Calculated properties

monoclinic W4S3Se4Te in #8, ε_[010] = +1.6%, uniaxial / PET-OMAD-S+D3(BJ) (machine-learned potential) / energy relative to the unstrained structure: 2.821 meV/atom / uniaxial stress (tension positive): 3.073 GPa
molybdenum(IV) selenide, two-dimensional structure / GFN1-xTB (tight binding) / calculated band gap E_g: 0.0 eV
tetragonal SnCuO2 in #99, at 3 GPa / PBE+D3(BJ) (remark: doubtful) / unit cell dimension a: 3.865 angstrom / cell parameter along the c axis: 3.698 angstrom
Co2Hf3Sn4 in Cm / DFT-PBE / E_f: -0.2 eV atom⁻¹
Mg2Br3Cl, two-dimensional structure / DFT-PBEsol / conduction-band effective mass: 0.36 m_e
sulvanite-type Cu3TaS4 in P-43m / DFT-PBEsol (remark: without LO-TO splitting) / highest phonon wavenumber at q = 0 (without LO–TO splitting): 416 1/cm; vs measured: Cu3TaS4 (P-43m): highest zone-centre phonon 413 cm⁻¹ (nanostructure, Raman)
tetragonal Fe2Co3Ni3 in #115 / DFT-PBEsol / unit cell dimension a: 3.505 angstrom / cell parameter along the c axis: 6.896 angstrom / mass density: 9.106 g/cm^3 / average nearest-neighbour interatomic distance: 2.451 angstrom
trigonal SiGe in #156 / WC / calculated minimum direct band gap: 0.750 eV
zinc-blende magnesium telluride / DFT-PBE / calculated band gap E_g: 2.5 eV; vs measured: band gap 3.5 eV (quoted in the Experimental column of Table 1)
InGaNSb in P3m1 / DFT (LDA) / volume: 20 Å³/atom
tetragonal MoAg in #123, +1.2% (001) biaxial strain / DFT-PBEsol / near-Fermi-level density of states (DOS, window half-width ≈ 0.2 eV): 0.721 states/eV per atom / mean magnitude of the group velocity on the Fermi surface: 5.831 10⁵ m/s / average in-plane stress (tensile positive): 4.111 GPa
monoclinic BiSb3S2Te4 in #8, ε_[100] = +1.6%, uniaxial / revPBE+D3(BJ) / calculated band gap E_g: 0.2 eV